| Compound | Space group | Case | Functional | Result | experiment |
|---|---|---|---|---|---|
| ZnMg₂PbSeTe₃ | Amm2 | - | HSE06 | electron effective mass m* 0.23 m_e | - |
| lutetium orthotantalate (LuTaO₄) | P2/c | +2.4% uniaxial strain along [010] | r2SCAN | frequency of the lowest Γ-point optical mode (negative values denote imaginary frequencies) 64.77 cm-1 | - |
| molybdenum mononitride (MoN) | P6₃/mmc | - | MS-PBEl | atomic volume 10.0 Å³/atom | MoN (P63mc): volume = 10.01 Å³/atom (diffraction) |
| Ga₂ZnZr | P4/mmm | at 1.5 GPa | r2SCAN | frequency of the lowest Γ-point optical mode (negative values denote imaginary frequencies) 122.4 cm-1 | - |